* Mo3Ru4Ti in #187: DFT (r2SCAN) atomic volume 14.6 Å³ per atom
* BeSTe3Zn3 in #160: DFT (PBEsol) atomic volume 24.0 Å³ per atom
* AlSiZn3 in #186: DFT (r2SCAN) atomic volume 14.9 Å³ per atom
* Ge3Ru2 in #116, (001) plane strained biaxially by +3%: DFT (PBEsol) atomic volume 15.6 Å³ per atom [measured: unstrained Ge3Ru2 (P-4c2): volume = 14.76 Å³/atom (diffraction)]
* BePbTe4Zn2 in #111: r2SCAN+SOC atomic volume 31.2 Å³ per atom
* Ga6InZn in #123: PET-OMat-S (machine-learned potential) atomic volume 19.7 Å³ per atom
* CN4Sn2 in #41, +1.2% [001] uniaxial strain: DFT (PBEsol) atomic volume 19.2 Å³ per atom
* ordered Sc0.75In0.25N in #47: PET-OMAD-S (machine-learned potential) atomic volume 11.5 Å³ per atom
* MgPb2S2Se in #71: hybrid DFT (HSE06) atomic volume 24.4 Å³ per atom
* La5Au in P4/mmm: DFT (PBEsol) atomic volume 30.9 Å³ per atom
* Ge in #96, (001) plane strained biaxially by +1.5%: DFT (r2SCAN) atomic volume 21.4 Å³ per atom [measured: unstrained Ge (P43212): volume = 20.45 Å³/atom (diffraction)]
* ZnGaAlSeS2Te in P1: HISS atomic volume 24.1 Å³ per atom
* double perovskite AlO6Sr2Ta: PET-MAD-S 1.6 (machine-learned potential) atomic volume 11.8 Å³ per atom
* ordered Ge0.125Si0.875 in #156, (10-10) plane strained biaxially by -0.5%: OFR2 atomic volume 20.1 Å³ per atom
* CuRh2Pt in I-4m2: TM atomic volume 13.5 Å³ per atom
* Al2InN4Sc in #115: BLYP atomic volume 13.2 Å³ per atom